DFT results

formula	symmetry	case	theory	result	measured
orthorhombic ZrTi2VSi4 (zirconium titanium vanadium silicide)	#25	on the lattice of TaTi2VSi4	LAK	calculated energy band gap 0.00 eV	-
rhombohedral PbHgSe2 (lead mercury selenide)	#166	-	DFT-PBE	E_f -0.28 eV atom⁻¹	-
Gd3GaO6	Cmc21	-	PBE+U	maximum spin magnetic moment on a single atom 6.840 μB	-
zincblende HgTe	-	-	PET-OMat-S (machine-learned potential)	mean atomic volume 37.1 Å³/atom	volume 33.50 Å³/atom (diffraction)